In₂GeS [No. 166] by PBEsol => wavenumber of the lowest-lying optical phonon at the Brillouin zone centre (negative if imaginary) 83.54 cm⁻¹
intermetallic Fe₆IrRh₂Au₃ [No. 12] by MS-B86bl => computed VBM–CBM gap 0.00 eV
K₃RbCl₄ (potassium rubidium chloride) [No. 65] by DD-RSH-CAM => computed lowest direct band-gap energy E_dir 9.012 eV
intermetallic Sr₂PtAl [No. 160], uniaxial [112̄0] strain of +2%, laterally clamped by r²SCAN => DOS within ~0.2 eV of E_F 0.787 states/eV per atom, mean Fermi speed 4.484 10⁵ m/s, E_strain 2.325 meV per atom, uniaxial stress (tension positive) 0.959 GPa
Ti₂AlC (titanium aluminum carbide) [No. 160] by PET-OMat-S (machine-learned potential) => formation energy -0.72 eV per atom
intermetallic FeAu₃ [No. 59] by LDA => DOS within ~0.2 eV of E_F 0.886 states/eV per atom, spin polarization around the Fermi energy -66.78 %, maximum atom-resolved spin moment 3.046 μ_B; vs lab value: FeAu3 (alloy, Fm-3m): ordered moment 3 μB (for Fe, SQUID magnetometry)
Cd₃BiI₃ (cadmium bismuth iodide) [No. 6] by PBEsol (remark: doubtful: the gap is so narrow that the bands may be crossed or inverted) => computed VBM–CBM gap 0.10 eV
intermetallic Pd₂Au [No. 139] by r²SCAN => DOS within ~0.2 eV of E_F 1.220 states/eV per atom, mean Fermi speed 3.121 10⁵ m/s, orientationally averaged unscreened plasma frequency 5.910 eV, Drude ħω_p (ab-plane component) 6.074 eV, c-axis unscreened plasma energy 5.567 eV, orientation-averaged ρλ product 7.705 10⁻¹⁶ Ω m²
Ba2CuZn [R3m] by vdW-DF => wavenumber of the lowest-lying optical phonon at the Brillouin zone centre (negative if imaginary) 49.26 cm⁻¹
Nb₄N₅ (niobium nitride) [No. 87], uniaxial strain ε = +0.75% along [100] by r²SCAN (remark: without LO-TO splitting) => maximum zone-center phonon frequency (no LO-TO splitting) 655 cm⁻¹
Ti8NbVCo2 [I4/mmm], +1% biaxial strain in the (001) plane by PBEsol => V/N 15.0 A^3/atom
Rb₂InGaH₄ (rubidium indium gallium hydride) [No. 38] by PET-OMAD-S+D3(BJ) (machine-learned potential) => wavenumber of the lowest-lying optical phonon at the Brillouin zone centre (negative if imaginary) 67.24 cm⁻¹